{"formula": "SrPtH₄(001) surface", "sg": "Immm, orthorhombic", "case": "film 14.0 angstroms in thickness", "xc": "HSE", "calculated E_g^dir [eV]": 2.909}
{"formula": "YBiO₃", "sg": "R3̄, rhombohedral", "xc": "HSE", "calculated E_g^dir [eV]": 4.016, "experiment": "YBiO3 (defective fluorite-type cubic, Fm-3m): smallest direct gap = 3.6 eV (film, spectroscopic ellipsometry and optical transmission)"}
{"formula": "ordered GaP₀.₄Sb₀.₆(112̄0) surface", "sg": "R3m, rhombohedral", "case": "film 8.3 angstroms in thickness", "xc": "HSE", "calculated E_g^dir [eV]": 1.735, "experiment": "GaP0.4Sb0.6 (alloy, zinc blende, F-43m): band gap = 1.04 eV (film, 300 K, spectroscopic ellipsometry)"}
{"formula": "K2TlVSe4", "sg": "I-42m", "xc": "AM05", "calculated E_g^dir [eV]": 1.208}
{"formula": "antifluorite Li2S", "sg": "Fm-3m", "case": "(110) surface, 16.1 Å film", "xc": "r²SCAN", "remark": "doubtful", "calculated E_g^dir [eV]": 4.018}
{"formula": "CdAl4As4Se", "sg": "R3m", "case": "(11-20) surface, 4.0 Å film", "xc": "GGA-PBEsol", "calculated E_g^dir [eV]": 2.065}
{"formula": "LaH₂I", "sg": "P3̄m1, trigonal", "case": "two-dimensional structure, 2 ML", "xc": "N12-SX", "calculated E_g^dir [eV]": 3.470, "hole effective mass (harmonic mean over directions) [m_e]": 0.865}
{"formula": "ZrTiSnS6", "sg": "R3", "case": "sheet, 1 layer", "xc": "HISS", "calculated E_g^dir [eV]": 2.267}